When MnCoPtGa (space group F-43m) is calculated with r2SCAN, the magnetic moment per atom is 1.27 μB/atom. When Al₂SeSBrCl (space group Pm) (superlattice period 1 + 1) is calculated with PET-OMAD-S+D3(BJ) (machine-learned potential), the bulk modulus K is 28 GPa. In experiments on SnSe (Fm-3m), the volume is 27.27 Å³/atom (diffraction). We ran rev-vdW-DF2 on stannous selenide (space group P2₁/m) and found that its volume per atom is 26.8 Å3/atom. We ran LDA on vanadium(IV) selenide (space group P3̄m1) and found that its N(E) within ~0.4 eV of E_F is 0.689 states/eV per atom, its maximum local spin moment is 0.000 μ_B and its spin polarization P close to the Fermi level is 0.73 %.